Simulation summary

Measurements on unstrained SnO2 (P42/mnm) find a band gap of 3.6 eV (bulk). RS-DDH gives rutile SnO$_2$ (space group P4$_2$/mnm, tetragonal) (-3% (110) biaxial strain, out-of-plane dimension fixed) a calculated E$_{gap}$ of 4.20 eV.

r2SCAN gives ordered Rb$_{0.5}$Li$_{0.5}$O (space group P6$_3$/mmc, hexagonal) a ΔH$_f$ of -1.24 eV/atom.

rMS-RPBEl predicts that WMnNiAl (space group F$\bar{4}$3m, cubic) has a near-Fermi-level density of states (DOS, window half-width ≈ 0.2 eV) of 1.047 states/eV per atom and a Fermi-surface average of v$_F$ of 2.730 10⁵ m/s.

PBEsol gives Cu$_2$Sn$_2$AsBiSb$_2$ (space group C2, monoclinic) a near-Fermi-level density of states (DOS, window half-width ≈ 0.2 eV) of 0.123 states/eV per atom, a G$_H$ of 16.89 GPa, a modulus of elasticity (Hill average) of 44.98 GPa, a Poisson's ratio (Voigt–Reuss–Hill average) of 0.331, a longitudinal sound velocity v$_l$ (polycrystalline) of 3.145 km/s and a polycrystalline shear wave velocity of 1.579 km/s.

r2SCAN gives Ba$_2$NiLi (space group R3m, rhombohedral) a V/N of 37.3 Å^3/atom.

HISS predicts that AuCu$_4$ (space group I4/m, tetragonal) (remark: without LO-TO splitting) has a highest-frequency Γ mode without LO–TO splitting of 197 cm^-1.

In experiments on Fe3O4 (Fd-3m) at ambient pressure, the volume is 10.56 Å³/atom (diffraction). HSE06 predicts that magnetite (Fe$_3$O$_4$) (at 5 GPa) has a V/N of 10.5 Å^3/atom.

HSE06 predicts that Zr$_2$Co$_2$Cu (space group Immm, orthorhombic) (remark: without LO-TO splitting) has a highest-frequency Γ mode without LO–TO splitting of 305 cm^-1.

HSE12 predicts that YNiGa$_2$ (space group R$\bar{3}$m, rhombohedral) has a calculated E$_{gap}$ of 0.00 eV.

r2SCAN predicts that CrMo$_2$Fe$_6$Si$_3$ (space group Immm, orthorhombic) (remark: doubtful: it relaxed to a cell whose proportions differ from the given one's by over 8%; without LO-TO splitting) has a highest-frequency Γ mode without LO–TO splitting of 353 cm^-1.

r2SCAN gives W$_2$GaC (space group R3m, rhombohedral) (remark: without LO-TO splitting) a highest-frequency Γ mode without LO–TO splitting of 680 cm^-1.

PBEsol predicts that Li$_3$PTeSe$_3$ (space group Cm, monoclinic) ((100) plane strained biaxially by +1.5%) has an E$_{strained}$ − E$_{unstrained}$ of 1.540 meV per atom and a direction-averaged in-plane stress σ$_{ip}$ (positive for tension) of 0.685 GPa.